First-principles data

[PET-MAD-S 1.6 (machine-learned potential)] rhombohedral BaO3Ti [R3m, no. 160], [0001] axis strained uniaxially by -0.5%: strain energy = 0.227 meV atom⁻¹, uniaxial stress σ (positive in tension) = -1.139 GPa
[BLYP] AgMgNiY2 [Cmmm, no. 65], (100)-plane biaxial strain: +1.5%: strain energy = 3.363 meV atom⁻¹, average in-plane stress (tensile positive) = 1.513 GPa
[DFT-PBEsol] ordered In0.75Ga0.25P [R3m, no. 160]: E_f = -0.2 eV per atom
[PBE+D3(BJ)] HfNbSn2S8 [Cm]: density of states within about 0.4 eV of the Fermi energy = 0.215 states/eV per atom
[DFT-PBEsol] MoNbSe2Te2, 2D slab, biaxial strain ε∥ = -1.5% (remark: doubtful): electron work function = 5.0 eV
[DFT-PBEsol] C6Si5Sn [P3m1, no. 156], P = 3 GPa: directionally averaged hole effective mass (harmonic mean) = 0.614 m_0
[GFN1-xTB (tight binding)] O2Ti [P3121, no. 152], [1-100] axis strained uniaxially by +1.6% (remark: doubtful): volume = 17 Å3/atom [measured: unstrained O2Ti (P42/mnm): volume = 10.38 Å³/atom (diffraction)]
[DFT-PBE] LiNbO6W [R3, no. 146]: lattice parameter a = 5.252 angstrom, c lattice constant = 13.73 angstrom, crystal density = 5.765 g/cm^3, mean nearest-neighbour distance = 1.885 angstrom
[DFT-PBE] Hf2ZrTi2N5 [Cm]: volume = 11 Å3/atom
[DFT (LDA)] cubic BaO3Zr, initially P4mm: G_VRH = 103.9 GPa, polycrystalline Young's modulus (Hill) = 260.2 GPa, elastic constant C11 = 349.5 GPa, elastic constant C12 = 87.87 GPa, elastic constant C44 = 88.97 GPa [measured: shear modulus = 103 GPa (cubic perovskite), Young's modulus = 240.5 GPa (polycrystal, 96% dense, 298 K)]
[DFT-HSE06] AlBN2 [P3m1], -3.6% biaxial strain in the (0001) plane, other dimensions held: calculated lowest direct bandgap = 6.640 eV
[PET-OMat-S (machine-learned potential)] Ag3Cd [Pnnm, no. 58], (100)-plane biaxial strain: -0.5%: volume = 19 Å3/atom